Computed values

crystal & symmetry & system & measured & functional & remark & result \\
\hline
AlBNAs & R3m & +0.8% biaxial strain in the (10-10) plane & - & PET-OMAD-S (machine-learned potential) & - & atomic volume 12.5 Å³ per atom \\
HfZrN2 & P-6m2 & - & - & DFT-PBEsol & - & E$_{form}$ -1.87 eV/atom \\
SiC & P-6m2 & -1% biaxial strain in the (0001) plane & unstrained SiC (R3m): volume = 10.33 Å³/atom (diffraction) & rev-vdW-DF2 & - & atomic volume 13.5 Å³ per atom \\
cubic CdTe & - & +1.5% biaxial strain in the (001) plane & unstrained CdTe (F-43m): thermal conductivity = 0.06 W/(cm K), or 6 W/(m K) (300 K), thermal conductivity = 6.3 W/(m K), thermal conductivity = 7.5 W/(m K) (300 K) & PET-OMAD-S+D3(BJ) (machine-learned potential) & - & direction-averaged lattice contribution to the thermal conductivity at room temperature 5.878 W m-1 K-1; lattice contribution to the thermal conductivity normal to the c axis at room temperature 5.934 W m-1 K-1; lattice thermal conductivity parallel to c (300 K) 5.768 W m-1 K-1; Tr(κ$_L$)/3 at room temperature with zero isotopic mass variance 6.031 W m-1 K-1 \\
3R-AgGaO$_2$ & - & - & - & DFT-PBEsol & - & lowest zone-centre optic mode frequency (negative when imaginary) 84.09 cm⁻¹; direction-averaged lattice contribution to the thermal conductivity at room temperature 23.20 W m-1 K-1; lattice contribution to the thermal conductivity normal to the c axis at room temperature 19.49 W m-1 K-1; lattice thermal conductivity parallel to c (300 K) 30.62 W m-1 K-1; Tr(κ$_L$)/3 at room temperature with zero isotopic mass variance 23.52 W m-1 K-1 \\
Li$_2$NaO$_6$Rh$_3$ & #12 & - & - & PET-OMAD-S (machine-learned potential) & - & atomic volume 9.9 Å³ per atom \\
B32 LiZn & - & - & - & DFT (LDA) & - & electronic DOS in a window of about ±0.2 eV centered on the Fermi energy 0.296 states/eV per atom; average Fermi velocity 10.28 10⁵ m/s \\
wurtzite AlN & P63mc & - & - & GLLB-SC & - & hole conductivity effective mass (directional harmonic mean) 0.728 m0 \\
BN & #216 & +1% biaxial strain in the (111) plane & - & DFT-PBEsol & - & CBM effective mass 0.38 m0 \\
AlB2-type B$_2$Nb & - & -1% biaxial strain in the (11-20) plane & - & CHGNet 0.3.0 (machine-learned potential) & - & atomic volume 9.4 Å³ per atom \\
N$_3$TiZr$_2$ & #164 & on the lattice of HfZr2N3 & - & DFT-PBEsol & - & 300 K lattice-scattering resistivity in the basal plane 25.01 μΩ cm; 300 K lattice-scattering resistivity along c 22.07 μΩ cm; electron-phonon coupling strength λ 0.857; 300 K electron mean free path 3.542 nm \\
Ag$_2$GeZn & #216 & - & - & DFT-PBEsol & - & density 8.812 g/cm³; ⟨d$_{NN}$⟩ 2.787 Å; cell length a 6.436 Å; average nearest-neighbor distance at the 8-coordinate Ag site 2.787 Å \\
NiW & #221 & - & - & PET-OMat-S (machine-learned potential) & doubtful: the cell is unstable against strain in DFT & elastic tensor component C$_{11}$ 128.9 GPa; elastic tensor component C$_{12}$ 304.7 GPa; elastic tensor component C$_{44}$ 66.48 GPa \\
Al$_2$PSb & #115 & - & - & HSE06@PBE & - & calculated band-gap energy 1.23 eV \\
LiBO2 & I-42d & - & - & DFT-PBEsol & - & K$_0$ 165 GPa \\
zinc-blende SZn & #216 & +1.2% biaxial strain in the (001) plane & unstrained SZn (F-43m): volume = 19.09 Å³/atom (diffraction) & SevenNet-0 (machine-learned potential) & - & atomic volume 20.4 Å³ per atom \\
NiRu & #123 & - & - & DFT-r2SCAN & - & resistivity ρ at 300 K 10.5 μΩ cm \\
half-Heusler NiSbSc & - & - & - & DFT-PBEsol & - & Poisson's ratio from the Hill-averaged bulk and shear moduli 0.239; polycrystalline longitudinal sound velocity 5.579 km s⁻¹; v$_t$ (polycrystal) 3.268 km s⁻¹; θ$_D$^el 409.1 K \\
zinc-blende AlP & - & +2.4% uniaxial strain along [001] & unstrained AlP (F-43m): band gap = 2.45 eV (300 K) & HSE06@PBE & - & calculated band-gap energy 2.20 eV \\
CoPZr & #216 & - & - & DFT-PBEsol & - & calculated band-gap energy 1.29 eV \\
defect chalcopyrite CdGa$_2$S$_4$ & #82 & at 6 GPa & CdGa2S4 (phase not stated) at ambient pressure: Debye temperature = 394 K (100 K, calorimetric, effective value from heat capacity at the stated temperature) & PET-OMAD-S (machine-learned potential) & - & elastic tensor component C$_{44}$ 40.25 GPa; Poisson's ratio from the Hill-averaged bulk and shear moduli 0.331; polycrystalline longitudinal sound velocity 4.683 km s⁻¹; v$_t$ (polycrystal) 2.351 km s⁻¹; θ$_D$^el 290.5 K \\
N$_3$NbTa$_2$ & #155 & - & - & AM05 & - & atomic volume 10.6 Å³ per atom \\
HfPtSi & F-43m & +2.4% biaxial strain in the (001) plane & unstrained HfPtSi (Pnma): volume = 15.91 Å³/atom (diffraction) & PET-OMat-S (machine-learned potential) & - & atomic volume 19.3 Å³ per atom \\
KTaO3 & Pm-3m & -3.6% biaxial strain in the (001) plane & - & DFT-r2SCAN & - & total energy per atom referenced to zero strain 61.52 meV atom⁻¹; mean in-plane stress σ$_∥$ (positive = tensile) -23.00 GPa \\
tetragonal GeS2 & I-42d & - & GeS2 (amorphous, glass): optical gap = 3.2 eV (approximate) & rSCAN & - & calculated band-gap energy 2.92 eV \\
Ag3Rh & P-6m2 & - & - & DFT-PBEsol & - & E$_{form}$ 0.14 eV/atom \\
B1 ClNa & - & - & volume = 22.43 Å³/atom (298 K, diffraction) & DFT-PBE & - & atomic volume 23.1 Å³ per atom \\
cubic Li$_3$Sb & - & - & - & DFT-PBEsol & - & elastic tensor component C$_{44}$ 50.63 GPa; Poisson's ratio from the Hill-averaged bulk and shear moduli 0.178 \\
zinc-blende CdS & F-43m & +1% biaxial strain in the (111) plane & unstrained CdS (F-43m): volume = 24.81 Å³/atom (diffraction) & Stillinger-Weber (force field) & - & atomic volume 25.2 Å³ per atom \\
CTiZr & #160 & - & - & DFT-r2SCAN & - & atomic volume 15.2 Å³ per atom \\
Li2ZnGe & F-43m & - & - & PET-OMat-S (machine-learned potential) & - & K$_0$ 50 GPa \\
c-BP & - & at 3 GPa & BP (F-43m) at ambient pressure: band gap = 2.0 eV (300 K) & GLLB-SC & - & calculated band-gap energy 1.78 eV \\